Simulation summary

## zinc-blende ZnS, under +2.25% shear between [001] and [110]
DFT-PBEsol results
mean distance to the nearest neighbour: 2.314 Å
shortest distance from S to its first shell of neighbours: 2.314 Å
longest distance from S to its first shell of neighbours: 2.327 Å

## Ag2TeO3 (C2/m), -2% uniaxial strain along [100]
DFT-PBE results
volume: 20.2 Å³ per atom
measured: unstrained Ag2TeO3 (P21/c): volume 15.13 Å³/atom (diffraction)

## FeTaO$_4$ (Cmm2)
DFT-PBEsol results
remark: not the ground state
largest spin moment on one atom: 3.959 μB
energy relative to the P21/c structure: -12.07 meV/atom
measured: FeTaO4 (P42/mnm): ordered moment 2.96 μB (for Fe, 77 K)

## NiAs-type TiS, uniaxial [0001] strain of +1%
DFT (LDA) results
density of states within about 0.2 eV of the Fermi level: 0.544 states/eV per atom
mean Fermi velocity: 2.807 10⁵ m/s
energy relative to the unstrained cell: 1.038 meV/atom
uniaxial stress, positive in tension: 2.691 GPa

## YNb (R-3m)
PET-OMAD-S (machine-learned potential) results
volume: 22.4 Å³ per atom

## ScSb$_3$Se$_3$Te$_3$ (Cm)
DFT (LDA) results
remark: doubtful: it includes the strain energy of another functional's geometry
formation energy: -0.43 eV per atom

## LiNbS$_3$ (R3c)
PET-MAD-S 1.6 (machine-learned potential) results
volume: 19.4 Å³ per atom

## GaB$_2$N$_2$As (Cm)
DFT (LDA) results
lattice constant a: 9.775 Å
lattice constant b: 3.019 Å
lattice constant c: 4.387 Å
density: 5.480 g/cm³
mean distance to the nearest neighbour: 1.708 Å
β of the conventional cell: 114.6 °